LiNbO3-type zinc metastannate was studied in r2SCAN, where its band gap at 300 K in r2SCAN equals 1.43 eV. As measured, it has a band gap of 3.4 eV.

Within r2SCAN, ZnSiAsP in I212121, orthorhombic is found to have a band gap at 300 K in r2SCAN of 1.30 eV.

BaPd2S4 in P21/m, monoclinic was studied in r2SCAN, where its band gap at 300 K in r2SCAN equals 0.90 eV.

GaAl4P5 in Imm2, orthorhombic was studied in r2SCAN, where its band gap at 300 K in r2SCAN equals 1.76 eV.

ferroelectric lithium tantalate was studied in r2SCAN, where its band gap at 300 K in r2SCAN equals 3.58 eV. Measurements on it find a band gap of 4.7 eV.

Within r2SCAN, Zr3O3N2 in Cmcm, orthorhombic is found to have a band gap at 300 K in r2SCAN of 2.83 eV.

lithium thioindate in Pna21, orthorhombic was studied in r2SCAN, where its band gap at 300 K in r2SCAN equals 2.39 eV. Experimentally, LiInS2 (Pna21) has a band gap of 3.72 eV (orthorhombic wurtzite-type (beta-NaFeO2 type), single crystal, 80 K, optical absorption edge).

delafossite copper gallium oxide in R-3m, rhombohedral was studied in r2SCAN, where its band gap at 300 K in r2SCAN equals 0.99 eV. As measured, it has a band gap of 2.55 eV (powder, optical absorption).

Within r2SCAN, Cd2SiAs4 in Pnma, orthorhombic is found to have a band gap at 300 K in r2SCAN of 0.40 eV.

Within r2SCAN, Sc2WO6 in P42/mnm, tetragonal is found to have a band gap at 300 K in r2SCAN of 2.35 eV.

Within r2SCAN, Sr3YIrO6 in R-3c, rhombohedral is found to have a band gap at 300 K in r2SCAN of 2.09 eV.

Within r2SCAN, alpha-quartz silica in P3221, trigonal is found to have a band gap at 300 K in r2SCAN of 5.73 eV. As measured, SiO2 (P3221) has a band gap of 8.9 eV (hexagonal, direct).

barium antimonate in P-31m, trigonal was studied in r2SCAN, where its band gap at 300 K in r2SCAN equals 3.02 eV.

Within r2SCAN, ZnAlPS in R3m is found to have a band gap at 300 K in r2SCAN of 2.36 eV.

Ca2Ga2SiO6(OH)2 in I-42m, tetragonal was studied in r2SCAN, where its band gap at 300 K in r2SCAN equals 3.24 eV.

Within r2SCAN, double perovskite Sr2ScSbO6 in P21/c, monoclinic is found to have a band gap at 300 K in r2SCAN of 3.72 eV.